WC gives hexagonal osmium(VI) oxide in P6/mmm a theoretical E_gap of 0.00 eV.

HSE06 predicts that monoclinic vanadium gallium oxide V7Ga2O6 in C2/m has a theoretical E_gap of 0.00 eV.

HSE06+D3(BJ) gives trigonal titanium tin tantalum sulfide TiSnTaS6 in P3m1 ([11-20] axis strained uniaxially by -0.5%) a theoretical E_gap of 0.00 eV.

mBJ gives monoclinic As2Ge3Sb in C2/m (under biaxial strain of +1.5% in the (001) plane) a theoretical E_gap of 0.60 eV.

HSE06 gives tetragonal FeMn5 intermetallic in P4/mmm (constrained to the FeNi5 lattice) a theoretical E_gap of 0.00 eV.

B3LYP predicts that orthorhombic Cd3PbSeTe3 in Pmm2 (+1% biaxial strain in (001), no Poisson relaxation) has a theoretical E_gap of 2.07 eV.

TPSS predicts that hexagonal Co3GeSi2Ti3 in P-6 ([0001] axis strained uniaxially by +1.5%) has a theoretical E_gap of 0.00 eV.

SCAN+rVV10 predicts that tetragonal Zr4NiGa intermetallic in P4/mcc (at p = 3 GPa) has a theoretical E_gap of 0.00 eV.

PBEsol predicts that triclinic Cu2HPTe4 in P1 has a theoretical E_gap of 0.00 eV.

WC predicts that tetragonal AlCo2Ir2Ti2Zn in P-4m2 has a theoretical E_gap of 0.00 eV.

rVV10 predicts that C4H16Cl4FeN2 in P21/c (at 1 GPa) has a theoretical E_gap of 0.22 eV.

r²SCAN+rVV10 gives SiSe2 in P-3m1 (+1.5% biaxial strain in the (0001) plane) a theoretical E_gap of 0.78 eV. Experimentally, unstrained SiSe2 (phase not stated) has a band gap of 2.4 eV.

GW (G0W0 from HSE06) predicts that monoclinic monogermane in C2/c has a theoretical E_gap of 3.51 eV.

LDA predicts that KBi2NbO6 in C2/m has a theoretical E_gap of 2.79 eV.

WC gives tetragonal CoGa2 intermetallic in P4/mmm a theoretical E_gap of 0.00 eV.

GFN1-xTB (tight binding) gives rhombohedral AsB3N2 in R32 (under biaxial strain of -2.25% in the (0001) plane) (remark: doubtful: it relaxed to a cell whose proportions differ from the given one's by over 8%) a theoretical E_gap of 1.57 eV.

HSE06 gives rhombohedral Mg4STe3 in R3m a theoretical E_gap of 2.63 eV.

PBEsol predicts that hexagonal thulium copper germanide TmCuGe in P6_3mc has a theoretical E_gap of 0.00 eV.

sX-LDA gives BaTeCl in C2/m a theoretical E_gap of 1.93 eV.

HSE06 gives tetragonal strontium iridium phosphide SrIr2P2 in I4/mmm ([110] axis strained uniaxially by -1.5%) a theoretical E_gap of 0.00 eV.

HSE06 predicts that cubic nickel gold sulfide Ni3AuS in Pm-3m has a theoretical E_gap of 0.00 eV.

LDA gives ZnIn4P4Se in R3m a theoretical E_gap of 0.48 eV.

HSE06@PBE predicts that HfZrO4 in P21/c has a theoretical E_gap of 5.69 eV.

HSE06 gives BaYBi in I4/mmm a theoretical E_gap of 0.00 eV.

evGW0@r²SCAN gives ZrTiO4 in P-421m (+2% uniaxial strain along [001]) a theoretical E_gap of 4.29 eV. Measurements on unstrained ZrTiO4 (alloy, Pbcn) find a band gap of 3.65 eV (diffuse reflectance at room temperature).

rev-vdW-DF2 predicts that trigonal Mo2ReSe4Te2 in P3m1 has a theoretical E_gap of 0.00 eV.

HSE06 predicts that monoclinic hafnium manganese telluride Hf2MnTe4 in C2/m has a theoretical E_gap of 0.00 eV.

optPBE-vdW gives C28H18N2O2 in P21/c (at 3 GPa) a theoretical E_gap of 0.23 eV. Experimentally, C28H18N2O2 (P21/c) has an optical gap of 1.7 eV (film, UV-vis absorption edge).

PBEsol predicts that orthorhombic hafnium zirconium nickel germanide HfZr2Ni4Ge4 in Immm ([100] axis strained uniaxially by +1%) has a theoretical E_gap of 0.00 eV.

DD-RSH-CAM gives monoclinic GaSbSe in Cm a theoretical E_gap of 1.89 eV.

HSE03+SOC predicts that trigonal Hg2Mg4STe5 in P3m1 has a theoretical E_gap of 0.00 eV.

PBE0 gives cubic AgCs2F6Sb in Fm-3m a theoretical E_gap of 4.37 eV.